DFT results

With PET-OMAD-S (machine-learned potential), we obtain for B<sub>2</sub>NP (Pmc2<sub>1</sub>) (-2.4% biaxial strain parallel to (100)) a strain energy of 20.65 meV/atom and a mean biaxial stress (tension positive) of -16.72 GPa.
Calculations on In<sub>5</sub>N<sub>4</sub>Sb (I-4) with PBEsol+D3(BJ) yield a formation energy per atom of -0.02 eV per atom.
With MACE-MPA-0 (machine-learned potential), we obtain for AuAsO<sub>4</sub> (I-4) (remark: without LO-TO splitting) a highest phonon wavenumber at q = 0 (without LO–TO splitting) of 744 1/cm.
Calculations on TaAsO<sub>5</sub> (P4/nmm) (-2.4% [110] uniaxial strain) with r²SCAN yield a strain energy of 3.667 meV/atom and a stress along the uniaxial loading direction (positive for tension) of -3.771 GPa.
Calculations on tetragonal ThCs2Br5I (I4mm) (-1.6% uniaxial deformation along [100]) with HSE yield a calculated minimum direct band gap of 4.855 eV, a strain energy of 0.386 meV/atom and a stress along the uniaxial loading direction (positive for tension) of -0.189 GPa.
Calculations on LiH<sub>3</sub>SO (C2/m) with LDA (remark: doubtful: it includes the strain energy of another functional's geometry) yield a ΔH<sub>mix</sub> relative to LiH<sub>3</sub>O<sub>2</sub> (C2/m) and LiH<sub>3</sub>S<sub>2</sub> (C2/m) of 73.10 meV/atom.
Calculations on SiC (Imm2) with GGA-PBEsol (remark: without LO-TO splitting) yield a highest phonon wavenumber at q = 0 (without LO–TO splitting) of 910 1/cm. Measurements on SiC (3C (zinc blende), F-43m) find a highest zone-centre phonon of 797.5 cm⁻¹ (292 K, FTIR reflectance).
Calculations on TaTiGeSi<sub>3</sub> (C2) with r²SCAN+D3(BJ) yield a calculated VBM–CBM gap of 0.00 eV.
With HSE, we obtain for C11b Cr<sub>2</sub>Al (+1% [100] uniaxial strain) a lowest zone-center optical phonon frequency (negative if imaginary) of 249.3 1/cm.
Calculations on Lu<sub>3</sub>ScB<sub>8</sub> (P6/mmm) (+1% biaxial strain parallel to (11-20)) with GGA-PBEsol yield a volume per atom of 10.8 Å^3/atom.
Calculations on ordered Cd<sub>0.8</sub>Zn<sub>0.2</sub>S<sub>0.2</sub>Te<sub>0.8</sub> (R3m) (-0.5% biaxial strain parallel to (11-20)) with Stillinger-Weber (force field) (remark: without LO-TO splitting) yield a highest phonon wavenumber at q = 0 (without LO–TO splitting) of 338 1/cm.
Calculations on Li<sub>2</sub>AuCu<sub>3</sub> (P4/mmm) with MACE-MPA-0 (machine-learned potential) (remark: doubtful: the cell is unstable against strain in DFT) yield an elastic stiffness coefficient c<sub>11</sub> of 42.44 GPa, an elastic stiffness coefficient c<sub>12</sub> of 74.29 GPa, an elastic stiffness coefficient c<sub>13</sub> of 60.50 GPa, an elastic stiffness coefficient c<sub>33</sub> of 120.3 GPa and an elastic stiffness coefficient c<sub>44</sub> of 36.19 GPa.
Calculations on LaHfNi<sub>2</sub>Ge<sub>2</sub> (P-3m1) (constrained to the LaTiNi<sub>2</sub>Ge<sub>2</sub> lattice) with r²SCAN yield a nearest-neighbor distance averaged over all atoms of 2.559 Å and a mean bond length between the Hf site and its 12 nearest neighbours of 2.743 Å.
With PBE0, we obtain for Ga<sub>2</sub>SSe<sub>2</sub> (Cc) a calculated VBM–CBM gap of 3.28 eV.
With PET-MAD-S 1.6 (machine-learned potential), we obtain for FrInTe<sub>2</sub> (P6<sub>3</sub>/mmc) a lowest zone-center optical phonon frequency (negative if imaginary) of 24.02 1/cm.
Calculations on Hf2SnSb3 (P-4m2) with HSE yield an electronic DOS in a window of about ±0.2 eV centered on the Fermi energy of 0.248 states/eV per atom.